Computed values

Formula, Symmetry, Case, Theory, Remark, Volume [Å³ per atom], experimental value
ordered RuGe0.25Si0.75, R3, -, PET-MAD-S 1.6+D3(BJ) (machine-learned potential), -, 13.2, -
ordered PbZr0.5Ti0.5O3, Fm-3m, -, DFT (r2SCAN), -, 13.3, -
rhombohedral CsGeCl3, R3m, -, PBE+D3, -, 31.8, -
Nb2Si4C5, R-3m, -, rVV10, -, 11.6, -
ScFe5Sn2C2, I4/mmm, -, PET-OMat-S (machine-learned potential), not the ground state, 12.5, -
ordered Ga0.75Al0.25P0.5As0.5, Cm, -, GFN1-xTB (tight binding), -, 22.7, -
Hf4Ni7Ge6, Im-3m, -, MACE-MPA-0 (machine-learned potential), -, 14.5, -
KInTe2, I4/mcm, -, DFT-PBE, -, 36.2, "volume 33.78 Å³/atom (296 K, diffraction)"
NbWMo, P3m1, at 4 GPa, PET-OMat-S (machine-learned potential), -, 16.4, -
ZnSnO3, R32, -1.2% biaxial strain in the (0001) plane, rigid-ion Morse (force field), -, 11.0, -
ordered Sn0.5Si1.5GeC, Cm, -0.5% biaxial strain in the (010) plane, DFT-PBE, -, 16.3, -
ordered Sn0.5Ge0.5, F-43m, -, DFT-PBE, -, 30.0, -
TiNb3WC5, R3m, -, DFT-PBE, -, 10.8, -
Y4PS3, Pm-3m, -, PET-MAD-S 1.6 (machine-learned potential), -, 21.5, -
α-LiAlO2, R-3m, -0.5% biaxial strain in the (11-20) plane, DFT (LDA), -, 7.7, unstrained LiAlO2 (P41212): volume 10.52 Å³/atom (diffraction)
TiWNi4, C2/m, +2% biaxial strain in the (010) plane, DFT-PBE, -, 12.6, -
cubic BaTiO3, -, +1.5% uniaxial strain along [111], DFT (r2SCAN), -, 13.0, unstrained BaTiO3 (Pm-3m): volume 13.61 Å³/atom (diffraction)
EuLaZn5Sn, Cmcm, -, PBE+U, -, 22.4, -
Li2NbBiO6, R3, +1.2% biaxial strain in the (0001) plane, MACE-MPA-0 (machine-learned potential), -, 12.7, -
LaAlH6, R-3m, -, DFT-PBE, -, 9.7, -
Nb3TaO8, C222, -, PET-MAD-S 1.6 (machine-learned potential), -, 11.9, -
Al5InN6, P31m, -, DFT-PBEsol, -, 11.2, -
α-MgCl2, -, -, r2SCAN+rVV10, -, 22.0, volume 21.88 Å³/atom (diffraction)
TaVCN, R3m, -, PET-MAD-S 1.6 (machine-learned potential), -, 10.0, -
CoPtCu6, P-6m2, -, DFT-PBEsol, -, 11.8, -
β-Co, -, started as Fmmm, DFT-PBEsol, -, 10.4, "volume 11.13 Å³/atom (291 K, diffraction)"
TaHf2NbGe4, Pmmm, +2.4% biaxial strain in the (001) plane, PET-MAD-S 1.6 (machine-learned potential), -, 18.0, -
ordered In0.5Al0.5BN2, Pm, +3% biaxial strain in the (010) plane, PET-OMat-S (machine-learned potential), -, 11.0, -
MnFePdNi5, Amm2, -, MACE-MPA-0 (machine-learned potential), -, 12.0, -
Co3NiCu4, C2, -0.5% biaxial strain in the (100) plane, DFT-PBEsol, -, 10.8, -
MgPtAs2, R3m, -, PET-OMat-S (machine-learned potential), -, 24.5, -
CaZrPd6Si4, P6/mmm, -, MACE-MPA-0 (machine-learned potential), -, 16.7, -